Crystal; Symmetry; Method; Remark; Result; experiment
trigonal ordered AlP0.25As0.75; P3m1, trigonal; DFT-PBE; -; "C13 33.57 GPa; C33 147.7 GPa; C44 33.03 GPa; ν_VRH 0.261; theoretical Vickers hardness (Hv, empirical model) 6.071 GPa; longitudinal wave velocity of the polycrystalline aggregate 6.136 km/s"; -
hexagonal RuW; P-6m2, hexagonal; DFT-PBEsol; -; "C13 185.3 GPa; C33 621.4 GPa; C44 119.6 GPa; ν_VRH 0.321; longitudinal wave velocity of the polycrystalline aggregate 5.556 km/s; aggregate shear-wave velocity VS 2.852 km/s"; -
PtCdS2; P4/mmm; DFT-PBE; -; "C13 44.94 GPa; C33 201.9 GPa; C44 20.41 GPa; ν_VRH 0.337; longitudinal wave velocity of the polycrystalline aggregate 4.227 km/s; aggregate shear-wave velocity VS 2.098 km/s"; -
HfMoN2; P-6m2; DFT-PBEsol; -; "C13 176.3 GPa; C33 665.9 GPa; C44 194.2 GPa; ν_VRH 0.242; longitudinal wave velocity of the polycrystalline aggregate 7.008 km/s; aggregate shear-wave velocity VS 4.088 km/s"; -
CdI2-type PtSe2; -; PBE+D3(BJ); -; "C13 42.91 GPa; C33 61.68 GPa; C44 45.07 GPa; ν_VRH 0.242"; PtSe2 (layered, P-3m1): C33 = 31.8 GPa (film, low-frequency Raman and coherent phonon spectroscopy)
tetragonal ordered Sc0.6In0.4N; I4/mmm, tetragonal; r2SCAN+D3(BJ); -; "C13 131.2 GPa; C33 351.0 GPa; C44 152.8 GPa; ν_VRH 0.225; longitudinal wave velocity of the polycrystalline aggregate 7.996 km/s; aggregate shear-wave velocity VS 4.761 km/s"; -
tetragonal ZnCd2SSe2; I-4m2, tetragonal; DFT-PBE; -; "C13 43.68 GPa; C33 68.19 GPa; C44 26.81 GPa; ν_VRH 0.333; longitudinal wave velocity of the polycrystalline aggregate 3.901 km/s; aggregate shear-wave velocity VS 1.951 km/s"; -
trigonal Zn3HgS2Se2; P3m1, trigonal; DFT-PBEsol; -; "C13 43.34 GPa; C33 122.7 GPa; C44 22.03 GPa; ν_VRH 0.330; longitudinal wave velocity of the polycrystalline aggregate 4.175 km/s; aggregate shear-wave velocity VS 2.105 km/s"; -
rhombohedral AlScO3; R3c, rhombohedral; RPBE; -; "C13 81.58 GPa; C33 242.4 GPa; C44 95.50 GPa; ν_VRH 0.257; longitudinal wave velocity of the polycrystalline aggregate 8.768 km/s; aggregate shear-wave velocity VS 5.018 km/s"; "AlScO3 (Pnma): transverse speed of sound = 4.86 km/s (polycrystal, bulk density 4.15 g/cm3); AlScO3 (perovskite, Pnma): longitudinal speed of sound = 10.08 km/s (isotropic aggregate value)"
CuAu-type In0.5Ga0.5As; -; AM05; doubtful; "C13 43.47 GPa; C33 91.29 GPa; C44 41.88 GPa"; -
trigonal ordered AlAs0.5Sb0.5; P3m1, trigonal; DFT (LDA); -; "C13 30.42 GPa; C33 135.1 GPa; C44 28.58 GPa; ν_VRH 0.264; theoretical Vickers hardness (Hv, empirical model) 5.356 GPa; longitudinal wave velocity of the polycrystalline aggregate 5.182 km/s"; -
GaScO3; R-3c; DFT-PBEsol; -; "C13 93.86 GPa; C33 179.4 GPa; C44 66.51 GPa; ν_VRH 0.304; longitudinal wave velocity of the polycrystalline aggregate 7.296 km/s; aggregate shear-wave velocity VS 3.872 km/s"; -
rhombohedral Cu3LiO2; R-3m, rhombohedral; DFT-PBEsol; -; "C13 83.75 GPa; C33 112.8 GPa; C44 9.53 GPa; ν_VRH 0.456; longitudinal wave velocity of the polycrystalline aggregate 4.586 km/s; aggregate shear-wave velocity VS 1.299 km/s"; -
PbZnSSe; P4/mmm; DFT-PBEsol; -; "C13 30.81 GPa; C33 151.8 GPa; C44 21.73 GPa; ν_VRH 0.298; longitudinal wave velocity of the polycrystalline aggregate 3.815 km/s; aggregate shear-wave velocity VS 2.046 km/s"; -
rhombohedral TiPbLa2O6; R-3, rhombohedral; PBE+U; -; "C13 36.62 GPa; C33 135.9 GPa; C44 32.85 GPa; ν_VRH 0.302; longitudinal wave velocity of the polycrystalline aggregate 4.678 km/s; aggregate shear-wave velocity VS 2.490 km/s"; -
tetragonal Ga2TlP3; I-4m2, tetragonal; DFT (LDA); -; "C13 58.20 GPa; C33 119.0 GPa; C44 55.40 GPa; ν_VRH 0.265; longitudinal wave velocity of the polycrystalline aggregate 4.955 km/s; aggregate shear-wave velocity VS 2.801 km/s"; -
trigonal Al3AsSb2; P3m1, trigonal; DFT-PBE; -; "C13 27.60 GPa; C33 108.8 GPa; C44 27.75 GPa"; -
trigonal Al2GaIn3P6; P3m1, trigonal; DFT (LDA); -; "C13 43.51 GPa; C33 156.0 GPa; C44 35.56 GPa; ν_VRH 0.279; theoretical Vickers hardness (Hv, empirical model) 6.150 GPa; longitudinal wave velocity of the polycrystalline aggregate 5.731 km/s"; -
hexagonal ordered Ta0.5Nb0.5N; P-6m2, hexagonal; DFT-PBE; -; "C13 167.6 GPa; C33 626.3 GPa; C44 199.8 GPa; ν_VRH 0.241; longitudinal wave velocity of the polycrystalline aggregate 7.166 km/s; aggregate shear-wave velocity VS 4.188 km/s"; -
PdAg3; P-6m2; DFT-PBEsol; -; "C13 87.41 GPa; C33 222.4 GPa; C44 32.38 GPa; ν_VRH 0.354; longitudinal wave velocity of the polycrystalline aggregate 4.188 km/s; aggregate shear-wave velocity VS 1.988 km/s"; -
trigonal TiSSe; P3m1, trigonal; rev-vdW-DF2; -; "C13 12.17 GPa; C33 42.35 GPa; C44 14.00 GPa"; -
rhombohedral Bi2Te3; R-3m, rhombohedral; r2SCAN+D4; -; "C13 16.92 GPa; C33 29.20 GPa; C44 17.65 GPa; ν_VRH 0.240"; C13 = 27.04 GPa (single crystal, 300 K, sound velocity), C33 = 47.68 GPa (single crystal, 300 K), C44 = 27.38 GPa (single crystal, 300 K, sound velocity)
ZnSiN2; R3m; DFT-PBEsol; -; "C13 95.60 GPa; C33 369.6 GPa; C44 76.62 GPa"; -
rhombohedral ZnGeN2; R-3m, rhombohedral; PBE+D3; -; "C13 80.72 GPa; C33 394.6 GPa; C44 45.70 GPa; ν_VRH 0.299; longitudinal wave velocity of the polycrystalline aggregate 6.713 km/s; aggregate shear-wave velocity VS 3.596 km/s"; -